Calculated properties

| formula | symmetry | case | functional | remark | result | lab value |
|---|---|---|---|---|---|---|
| LiHgC12 | #191 | - | DFT (PBEsol) | - | bulk modulus B 95 GPa | - |
| YSc2In3N6 | #12 | (010) biaxial strain, ε = +1% | PW91 | doubtful | m_e* 0.21 m_e | - |
| In2AlN3 | #15 | - | DFT-LDA | - | m_e* 0.26 m_e | - |
| RuNiGe2 | #11 | - | rSCAN | - | electronic density of states near the Fermi level (within about 0.2 eV) 0.319 states/eV per atom | - |
| Co | P4132 | - | r2SCAN meta-GGA | - | electronic density of states near the Fermi level (within about 0.4 eV) 0.906 states/eV per atom; spin polarization near E_F -71.65 %; max. atomic spin moment m_s 1.864 μB | Co (P63/mmc): ordered moment 1.71 μB (powder, for Co) |
| magnesite (magnesium carbonate) | - | - | HSE06@PBE | - | calculated E_g^dir 7.630 eV | - |
| potassium thioantimonate | #161 | - | PET-OMAD-S+D3(BJ) (machine-learned potential) | - | heat of formation -1.03 eV per atom | - |
| Hf2PtS5Se | - | isolated sheet, in-plane uniaxial ε = +2%, ⊥ shortest lattice translation | HSE06@PBE | doubtful | EA 4.63 eV | - |
| Ba3Al2Sn2 | Immm | - | r2SCAN meta-GGA | - | calculated energy band gap 0.00 eV | - |
| monoclinic sodium carbonate | - | (001) biaxial strain, ε = +1.5% | PET-OMat-S+D3(BJ) (machine-learned potential) | - | elastic strain energy 1.835 meV atom⁻¹; average in-plane stress (σ_xx + σ_yy)/2 (tensile > 0) 1.710 GPa | - |
| Au4NF | P-43m | at 2.5 GPa | r2SCAN meta-GGA | - | atomic volume 18.2 Å^3/atom | - |
| B2 nickel monoaluminide | - | - | LAK | without LO-TO splitting | maximum zone-center phonon frequency (no LO-TO splitting) 343 1/cm | - |